Simulation summary

1. O3TlY in R-3, #148: r2SCAN meta-GGA volume 14.5 Å³ per atom
2. F6LiNpTl in P-31c, #163: r2SCAN meta-GGA volume 18.3 Å³ per atom
3. Li2NaS4V in I-42m, #121: r2SCAN meta-GGA volume 21.9 Å³ per atom
4. I4Rb2Te in I4/mmm, #139: r2SCAN+rVV10 volume 45.8 Å³ per atom
5. FeNiTa4 in P4/mcc, #124: r2SCAN meta-GGA volume 15.6 Å³ per atom
6. Zr2Pt2Ga in C2/c: r2SCAN meta-GGA volume 18.0 Å³ per atom
7. Ba3O6RhTl in R-3c, #167: r2SCAN meta-GGA volume 16.2 Å³ per atom
8. Au4GeMg2Zn in R-3m, #166: r2SCAN meta-GGA volume 17.1 Å³ per atom
9. LaNi2BiAs in P4/nmm: r2SCAN meta-GGA volume 19.6 Å³ per atom
10. Tl2Ni(SO4)2·6H2O in P21/c: r2SCAN+U volume 10.8 Å³ per atom
11. YCu2Cl6 in P-1: r2SCAN+U+rVV10 volume 24.3 Å³ per atom
12. AuGa4S7 in Pmn2_1, #31: r2SCAN+rVV10 volume 24.1 Å³ per atom
13. Mg3Rh3Sc in Cmmm, #65: r2SCAN meta-GGA volume 17.4 Å³ per atom
14. AuMoPd2 in P4/mmm, #123: r2SCAN meta-GGA volume 15.6 Å³ per atom
15. Al2FeHf in Pnma, #62: r2SCAN meta-GGA volume 15.8 Å³ per atom
16. AgBa2NRh in P4/mmm, #123: r2SCAN+rVV10 volume 24.8 Å³ per atom
17. Sc5SeSn3 in P6_3/mcm, #193: r2SCAN meta-GGA volume 22.4 Å³ per atom
18. As3V5 in Pnma, #62: r2SCAN meta-GGA volume 15.0 Å³ per atom
19. NiCoCm2O6 in R-3: r2SCAN+U volume 11.1 Å³ per atom
20. Cu2LaSn in Pmmn, #59: r2SCAN meta-GGA volume 21.0 Å³ per atom
21. C14H16N2O6 in P2_1/c, #14: r2SCAN+rVV10 volume 8.8 Å³ per atom
22. AlEr in Pbcm, #57: r2SCAN meta-GGA volume 22.6 Å³ per atom
23. AuCs2P2Rb3 in P6_3/mmc, #194: r2SCAN+rVV10 volume 37.1 Å³ per atom
24. CaInIrZn in Cmc2_1, #36: r2SCAN meta-GGA volume 20.6 Å³ per atom
25. C14H12CdN4O2S2 in P-1, #2: r2SCAN+rVV10 volume 11.3 Å³ per atom
26. MgPd8Sb2 in Immm, #71: r2SCAN meta-GGA volume 16.6 Å³ per atom
27. AuLa4Zn3 in P4/mmm, #123: r2SCAN meta-GGA volume 26.5 Å³ per atom
28. Ni2B (dinickel boride) in C2/m, #12: r2SCAN meta-GGA volume 8.7 Å³ per atom [measured: Ni2B (I4/mcm): volume 8.82 Å³/atom (diffraction)]
29. C15H12O4 in P21: r2SCAN+rVV10 volume 9.1 Å³ per atom
30. Al3CrSn2Y3 in P-62m, #189: r2SCAN meta-GGA volume 22.3 Å³ per atom
31. Au2F8Ni in C2, #5: r2SCAN+U+rVV10 volume 13.8 Å³ per atom [measured: Au2F8Ni (P21/c): volume 13.70 Å³/atom (diffraction)]
32. Au4Ba5In in P4/mmm, #123: r2SCAN meta-GGA volume 33.0 Å³ per atom